1. Cs₂AgBiCl₆ double perovskite in Fm3̄m: RPBE bulk modulus B 16 GPa
2. tetragonal BaMoO₄: PET-OMAD, Reuss's bound at 300 K, on a structure that the potential relaxed and DFT didn't bulk modulus B 58 GPa; vs experimental value: bulk modulus = 56 GPa (scheelite, high-pressure synchrotron powder X-ray diffraction)
3. tetragonal zircon BiVO4 in I41/amd: B3LYP bulk modulus B 114 GPa; vs experimental value: BiVO4 (C2/c): bulk modulus = 150 GPa
4. monoclinic lead chromium oxide (PbCrO₄) in P2₁/c: PET-MAD, Reuss's bound at 300 K, on a structure that the potential relaxed and DFT didn't bulk modulus B 38 GPa; vs experimental value: bulk modulus = 57 GPa (powder, 295 K, X-ray diffraction in a diamond cell)
5. tetragonal TiBe₁₂: RPBE bulk modulus B 121 GPa; vs experimental value: bulk modulus = 123 GPa
6. tetragonal Ce-Co-In compound CeCoIn₅ in P4/mmm: r2SCAN+D4 bulk modulus B 68 GPa; vs experimental value: bulk modulus = 72.8 GPa
7. rutile MgF₂ in P4₂/mnm: r2SCAN0 bulk modulus B 110 GPa; vs experimental value: bulk modulus = 101.32 GPa (tetragonal)
8. orthorhombic barium manganese fluoride (BaMnF₄) in Cmc2₁: RPBE bulk modulus B 46 GPa
9. CsCl-type LaAg in Pm-3m: LAK bulk modulus B 47 GPa; vs experimental value: bulk modulus = 48.9 GPa (270 K, from measured elastic constants)
10. stibnite Sb2S3 in Pnma: vdW-DF3-opt2 bulk modulus B 32 GPa; vs experimental value: bulk modulus = 27.2 GPa (300 K, synchrotron powder XRD)
11. monoclinic NaNiO₂: HSE06, Reuss's bound, as under hydrostatic pressure bulk modulus B 122 GPa; vs experimental value: bulk modulus = 119.6 GPa (monoclinic Jahn-Teller distorted layered, 290 K, high-pressure neutron powder diffraction)
12. rocksalt LaTe: r2SCANh bulk modulus B 60 GPa; vs experimental value: bulk modulus = 60.6 GPa
13. rocksalt YbSe in Fm3̄m: r2SCAN+rVV10 bulk modulus B 60 GPa; vs experimental value: bulk modulus = 61 GPa (powder, high-pressure X-ray diffraction)
14. cubic Sr(NO₃)₂ in Pa3̄: revPBE bulk modulus B 18 GPa; vs experimental value: bulk modulus = 33.66 GPa (293 K, from ultrasonic elastic constants)
15. rocksalt LiI: r2SCAN+D4 bulk modulus B 22 GPa; vs experimental value: bulk modulus = 17.1 GPa (ultrasonics)
16. hcp Re in P6₃/mmc: r²SCAN bulk modulus B 388 GPa; vs experimental value: bulk modulus = 372 GPa (hcp)
17. chalcopyrite-type ZnGeP₂: r2SCAN+rVV10 bulk modulus B 87 GPa; vs experimental value: bulk modulus = 79 GPa (energy-dispersive x-ray diffraction in a diamond anvil cell)
18. cubic Mn₃Al₂Si₃O₁₂ in Ia3̄d: B3LYP bulk modulus B 168 GPa; vs experimental value: bulk modulus = 174.2 GPa (spessartine)
19. rutile MnF₂: BEEF-vdW bulk modulus B 80 GPa; vs experimental value: bulk modulus = 85 GPa (rutile, 298 K, pressure derivative fixed at 4.2, high-pressure X-ray diffraction)
20. pyrite-type PtSb₂ in Pa3̄: PBE+D3 bulk modulus B 118 GPa
21. orthorhombic Tl₂SeO₄ in Pnma: r2SCAN+rVV10 bulk modulus B 33 GPa
22. portlandite (Ca(OH)₂): revTPSS, Reuss's bound, as under hydrostatic pressure bulk modulus B 23 GPa; vs experimental value: bulk modulus = 31.6 GPa (single crystal, Brillouin scattering)
23. Th3P4-type La₃S₄: GGA-PBE bulk modulus B 75 GPa; vs experimental value: bulk modulus = 74 GPa
24. MnWO4 in P2/c: AM05 bulk modulus B 128 GPa; vs experimental value: bulk modulus = 131 GPa (single crystal, high-pressure single-crystal diffraction of Macavei and Schulz)